First-principles data

Task: estimate the HSE06@PBE result for GaBN2 [Aem2].
Answer: theoretical bandgap energy 3.86 eV

Measurements on NiAs (niccolite, P63/mmc) at ambient pressure find a band gap of 0 eV (metallic, no gap).
Task: estimate the DFT (LDA) result for nickeline (NiAs) [P63/mmc] (external pressure of 5 GPa).
Answer: theoretical bandgap energy 0.00 eV

Task: estimate the PBE+D3(BJ) result for TaMoSe4 [P-3m1] (-1.5% (0001) biaxial strain).
Answer: theoretical bandgap energy 0.00 eV

Task: estimate the HSE06@PBE result for ordered Ga0.5Al0.5Sb [P3m1].
Answer: theoretical bandgap energy 0.73 eV

Q: What does DFT-PBEsol give for Ta2WCo9 [R3m] (+0.75% uniaxial strain along [11-20])?
A: The theoretical bandgap energy is 0.00 eV.

Q: What does HSE06@PBE give for ordered In0.5Ga1.5BN3 [P3m1]?
A: The theoretical bandgap energy is 1.90 eV.

Experimentally, FeIn2S4 (alloy, Fd-3m) has a band gap of 1.38 eV (300 K, optical transmission).
Task: estimate the DFT-r2SCAN result for indite (FeIn2S4).
Answer: theoretical bandgap energy 0.00 eV

Task: estimate the DFT-PBE result for BiGa2N3 [Cm].
Answer: theoretical bandgap energy 0.63 eV

Task: estimate the DFT-r2SCAN result for TiW3 [C2/m].
Answer: theoretical bandgap energy 0.00 eV

Q: What does GFN1-xTB (tight binding) give for ordered Ge0.1Si0.9 [R3m] (under uniaxial strain of -2% in the [1-100] direction)?
A: The theoretical bandgap energy is 0.20 eV.

Q: What does revPBE give for ordered Al0.5In0.5As0.5Sb0.5 [Pmm2]?
A: The theoretical bandgap energy is 0.28 eV.

In the lab, SrTiO3 (cubic perovskite, Pm-3m) shows a band gap of 3.3 eV (indirect, approximate).
Q: What does GW (G0W0 from LDA) give for SrTiO3 [P4mm]?
A: The theoretical bandgap energy is 3.47 eV.